First-principles data

formula  symmetry  system  method  remark  result  expt.
cadmium fluoride  P42/mnm  -  HSE06  -  net magnetic moment 0.00 μB per atom  -
Sn3ZrO8  P-421m  -  r2SCAN  -  calculated band gap 2.05 eV  -
ordered In0.75Ga0.25Te  I-42m  -  r2SCAN+rVV10  -  formation energy -0.36 eV per atom  -
Ge2Ta2O7  Cmc21  -  r2SCAN+rVV10  -  formation energy -2.34 eV per atom  -
trigonal yttrium oxyfluoride  -  -  r2SCAN+U, at the ground state's structure  -  estimated depth of Ce³⁺'s 5d level below the conduction band 0.68 eV  -
(H3O)CdCl2F  P-3m1  -  r2SCAN+rVV10  -  formation energy -1.38 eV per atom  -
InBr  Cmcm  -  optB86b-vdW  -  net magnetic moment 0.00 μB per atom  -
Bi2Sr2O2Se3  C2/m  -  r2SCAN  -  net magnetic moment 0.00 μB per atom  -
V4Cu2O11  C2/m  (1 1 0)-oriented surface  r2SCAN+U+rVV10  perhaps lowered by a distortion  surface energy 0.60 J/m²  -
Pb5Hg7Ag2Nb2S4  P-3m1  (0001)-oriented surface  r2SCAN  -  surface energy 0.33 J/m²  -
Zn8Ni5  I-43m  -  r2SCAN  -  formation energy -0.19 eV per atom  -
AuPt3Fe4  I4/mmm  (1 0 0)-oriented surface  r2SCAN  -  work function 4.47 eV  -
double perovskite TaInSr2O6  -  (1 1 -3)-oriented surface  r2SCAN  -  surface energy 1.40 J/m²  -
Bi2SnZn  I-42d  -  r2SCAN+rVV10  -  shear modulus 19.2 GPa; Young's modulus 50 GPa  -
rhenium triiodide  P21/m  -  HSE06  -  calculated least direct gap 1.36 eV; calculated band gap with spin-orbit coupling 1.27 eV  -
MoTe5O18  P-3  -  r2SCAN+rVV10  -  volume 11.4 Å³ per atom  -
ZnCuCsTe2  I-4m2  -  HSE06  -  calculated least direct gap 1.76 eV; calculated band gap with spin-orbit coupling 1.52 eV  -
Sc2CO  R-3m  -  r2SCAN  -  density 4.09 g/cm³; energy above competing phases 20 meV/atom; cohesive energy 6.75 eV/atom; states at Fermi level 0.02 per eV per atom  -
Sc2BiSbO8  Imm2  -  r2SCAN+rVV10  -  net magnetic moment 0.00 μB per atom  -
Nb32MgBa3O56  Pm  -  r2SCAN  -  density 6.22 g/cm³; energy above competing phases 15 meV/atom; cohesive energy 6.79 eV/atom  -
Hf8PdGe4Te8  P3m1  -  r2SCAN  -  formation energy -0.82 eV per atom  -
Al3FeMn2  P4/mmm  -  r2SCAN  -  density 5.15 g/cm³; energy above competing phases 17 meV/atom; cohesive energy 3.93 eV/atom; states at Fermi level 0.48 per eV per atom  -
beryllium bicarbonate  C2/c  (0 0 1)-oriented surface  G₀W₀@r2SCAN, with the vacuum from r2SCAN  -  ionisation energy by G0W0 10.69 eV; electron affinity by G0W0 0.01 eV  -
orthorhombic TiGd2O5  -  -  HSE06  -  calculated least direct gap 5.25 eV; calculated band gap with spin-orbit coupling 5.13 eV  -
ordered InSb0.25As0.75  Pmn21  (1 1 0)-oriented surface  r2SCAN  -  surface energy 0.46 J/m²  -
rhombohedral chromium(III) chloride  R-3  -  r2SCAN+U+rVV10  -  volume 22.2 Å³ per atom  CrCl3 (P3212): volume = 22.60 Å³/atom (diffraction)
Mg2SnSiAs4  I-4  (110) surface  r2SCAN+rVV10  -  surface energy 0.81 J/m²  -
MnFe3N4  R3m  -  r2SCAN  -  density 5.32 g/cm³; cohesive energy 4.77 eV/atom; states at Fermi level 0.266 per eV per atom  -
NiBi2O6  P321  -  r2SCAN+U  -  formation energy -0.99 eV per atom  -
OsNaO3  P21/m  (1 0 0)-oriented surface  PET-MAD  -  adsorption energy of whole H2 by a learned potential, which relaxed the structures -0.10 eV  -
Mo2Be2Mg3N6  P-3m1  -  r2SCAN  -  density 5.30 g/cm³; energy above competing phases 0 meV/atom; cohesive energy 5.18 eV/atom  -
NiCu8Ca7O16  Pmm2  -  r2SCAN+U  -  volume 11.6 Å³ per atom  -